Simulation summary

When MnNiSn [F4̄3m] is calculated with r²SCAN, the largest atomic moment is 3.83 μB, the magnetisation is 0.85 T, the size of the spin polarisation at Fermi level is 17 % and the lead of parallel spins over the best other order is 86 meV per magnetic atom. When post-perovskite CaRhO₃ is calculated with r²SCAN (remark: the magnetic order is undecided), the magnetic moment is 0.20 μB per atom. When Cu2SiS3 [Imm2] is calculated with r2SCAN+rVV10, the magnetic moment is 0.00 μB per atom. When LiVO₂F₂ [I4₁md] is calculated with r2SCAN+rVV10, the formation energy is -2.81 eV per atom. When Li₃CrH₂O₂ [I4/mmm] is calculated with PBE0, the largest atomic moment is 2.20 μB, the magnetisation is 0.00 T and the lead of parallel spins over the best other order is -125 meV per magnetic atom. We ran r²SCAN on Ni₃Cu [P4/nmm] and found that its density is 9.27 g/cm³, its energy above competing phases is 15 meV/atom, its cohesive energy is 4.45 eV/atom and its states at Fermi level is 0.88 per eV per atom. When Mo₅CoB₄ [P4/m] is calculated with GGA-PBE, the bulk modulus is 298 GPa. When Cr₆CSb₂N [Fm3̄m] is calculated with GGA-PBE, the formation energy is 0.01 eV per atom. When NaBH₄ [R3̄m] is calculated with GGA-PBE, the shear modulus is 10 GPa and the Young's modulus is 24 GPa. We ran r2SCAN+rVV10 on Sn3Ge2Br8 [R-3m] and found that its formation energy is -0.65 eV per atom. When half-Heusler LiBeBi is calculated with r²SCAN, the shear modulus is 29 GPa and the Young's modulus is 73 GPa. Experimentally, BaTaS3 (P63/mmc) has a volume of 23.31 Å³/atom (diffraction). When BaTaS₃ [P6₃/mmc] is calculated with r2SCAN+rVV10, the volume is 23.2 Å³ per atom. We ran GGA-PBE on Li₅MnO₄ [C2/m] and found that its volume is 9.9 Å³ per atom. When UFeB₄ [Cmmm] is calculated with r²SCAN, the formation energy is -0.50 eV per atom. When Sr₂PbSbO₆ [P2₁/c] is calculated with r²SCAN, the volume is 14.5 Å³ per atom. We ran GGA-PBE on LaTiO3Se [C2/m] and found that its volume is 17.3 Å³ per atom. When BaMn₃O₄ [Cm] is calculated with r2SCAN+U, the density is 5.30 g/cm³ and the energy above competing phases is 93 meV/atom. We ran TASK on Li₂P₂S₆ [C2/m] and found that its calculated excess of the least direct gap over the band gap in TASK is 0.35 eV. When OsOF3 [I4/m] is calculated with r2SCAN+rVV10, the volume is 12.4 Å³ per atom. When Ba2NiF6 [I4/mmm] is calculated with r2SCAN+U fit to orders, the magnon bandwidth by the fit to orders is 48 meV, the Curie-Weiss temperature by the fit to orders is -193 K, the magnon speed by the fit to orders is 21.1 km/s and the mean-field Néel temperature by the fit to orders is 187 K. We ran r2SCAN+U on CuCr₂O₇ [Cmcm] and found that its volume is 15.6 Å³ per atom. When Eu₄H₃Cl₅ [P4̄2m] is calculated with r²SCAN, the magnetic moment is 2.33 μB per atom. We ran r²SCAN on Ba₂ScPaO₆ [Fm3̄m] and found that its energy to give off O2 is 11.95 eV per molecule and its mass that the first step gives off as O2 is 11.1 %. We ran r²SCAN on Cs2Li2Zn3Se5 [Cm] and found that its magnetic moment is 0.00 μB per atom.